First-principles data

At the revPBE level, a freestanding sheet of HfSe2 shows an EA of 4.8 eV. According to WC, a (11-20) film of CsBiF6 (about 8 Å thick, with Br for the outermost F) has an EA of 6.1 eV. According to revPBE+D3(BJ), the (11-20) surface of AuAlTe2 (space group R3m) (8.9 Å film) has an EA of 3.8 eV. At the LDA level, a freestanding sheet of HfZr2TiSe8 (space group P2/m) (2L) shows an EA of 5.7 eV. At the LDA level, a freestanding sheet of Ge8S2Te5Se (remark: doubtful) shows an EA of 3.7 eV. At the PBEsol level, the (10-10) surface of Li3LaBi2 (space group P-3m1) (16.2 Å thin film) shows an EA of 3.7 eV. Experimentally, HgTe (F-43m) has an electron affinity of 5.5 eV. According to PBEsol, the (10-10) surface of cinnabar HgTe (14.3 Å thin film) has an EA of 4.6 eV. At the PBE level, the (0001) surface of InGaO3 (space group R-3) (19.1 Å thin film) shows an EA of 4.6 eV. At the revPBE level, the (11-20) surface of CaGaGeH (space group P3m1) (6.2 Å film) shows an EA of 3.6 eV. In the lab, SiO2 (amorphous) shows an electron affinity of 0.9 eV (300 K, approximate). At the HSEsol level, the (110) surface of orthorhombic tridymite (SiO2) (space group C2221) (13.1 Å film) shows an EA of 4.5 eV. At the PBE level, the (001) surface of rock-salt ScN (space group Fm-3m) (11.3 Å film) shows an EA of 3.5 eV. According to HSE06@PBE, a sheet of InGaSe2 (space group R3m) (2 layers) (remark: doubtful) has an EA of 4.4 eV. When the (110) surface of InP (F-43m) is measured, the electron affinity is 4.4 eV ((110) face, derived from the photoelectric threshold). According to HSE06@PBE, the (110) surface of InP (8.4 Å thin film) has an EA of 3.8 eV. According to PBEsol, the (11-20) surface of Zn4S3Se (space group P3m1) (9.6 Å thin film) has an EA of 3.6 eV. At the PBE0@PBE level, the (110) surface of BaZnF4 (space group Cmc21) (4.0 Å thin film) shows an EA of 1.2 eV. According to LDA, the (001) surface of MgGeO3 (space group C2/m) (5.9 Å film) has an EA of 4.9 eV. According to r2SCAN, the (11-20) surface of CaAgAs (space group P63/mmc) (6.6 Å thin film) has an EA of 4.2 eV. According to r²SCAN+rVV10, a freestanding sheet of alpha-HfNBr (2L) has an EA of 3.9 eV. At the PBEsol level, the (010) surface of GaAl4Sb5 (space group Imm2) (10.9 Å thin film) shows an EA of 4.3 eV. Experimentally, ZnTe (cubic, F-43m) has an electron affinity of 3.5 eV. According to PBE+D4, the (10-10) surface of wurtzite ZnTe (space group P63mc) (11.1 Å thin film) has an EA of 3.3 eV. When Sb2Se3 (Pnma) is measured, the electron affinity is 4.15 eV. At the rev-vdW-DF2 level, a freestanding sheet of antimonselite (Sb2Se3) (2L) shows an EA of 4.5 eV. Experimentally, Ta2O5 (phase not stated) has an electron affinity of 3.3 eV. According to r2SCAN, the (100) surface of Ta2O5 (space group Cmmm) (7.7 Å thin film) has an EA of 3.6 eV. According to PBEsol, a slab model of the (100) surface of Al3P2As (t_film ≈ 8 Å, surface ∥ parent {110}_cubic, outermost As → Sb) has an EA of 4.4 eV. At the r²SCAN+D3(BJ) level, a freestanding sheet of HfZrSn2S8 (space group Pm) (2L) shows an EA of 5.3 eV.